Calculated properties

We ran PBE on the tetragonal GaLiO2(1 1 0) surface (#123) (6.4-Å-thick slab) and found that its calculated minimum direct energy gap is 0.954 eV. Experimentally, bulk GaLiO2 (Pna21) has a band gap of 5.6 eV (powder, optical band gap).
When a two-dimensional crystal of monoclinic SnSSe (#6) (2-layer slab) is calculated with r2SCAN+D3(BJ), the cleavage energy is 0.3 J/m^2.
We ran BLYP on the (110) surface of anatase HfO2 (I41/amd) (4.2 Å film) and found that its electron affinity is 2.0 eV. Experimentally, HfO2 (phase not stated) has an electron affinity of 2.5 eV.
We ran r2SCAN on Co substituting for Fe in a sheet of H2FeO2 (1 in 7) (remark: doubtful: the moment doesn't fit the electron count, so bands are partly filled on this k-mesh) and found that its net magnetic moment of the simulation cell (spin only) is 27.22 Bohr magnetons and its maximum spin magnetic moment on a single atom is 3.720 Bohr magnetons.
When the C54-TiSi2(0 1 0) surface (10.2-Å-thick slab) is calculated with revPBE, the density of states N(E) averaged over approximately E_F ± 0.2 eV is 0.563 states/eV per atom.
When a neutral In-on-Si antisite defect (8-fold site) in tetragonal In4BaSi3 (#123) (32-atom host supercell, chemical potentials taken from the elemental phases) is calculated with PBE, the formation energy E_f is -0.6 eV.
When a neutral O interstitial in β-TaNO (24-atom host supercell, chemical potentials taken from the elemental phases) is calculated with SevenNet-l3i5 (machine-learned potential), the formation energy E_f is 1.5 eV.
We ran LDA on a neutral Cr monovacancy (8-fold site) in rhombohedral Cr2Te3 (#148) (30-atom host supercell, Te-rich regime) and found that its formation energy E_f is -0.2 eV.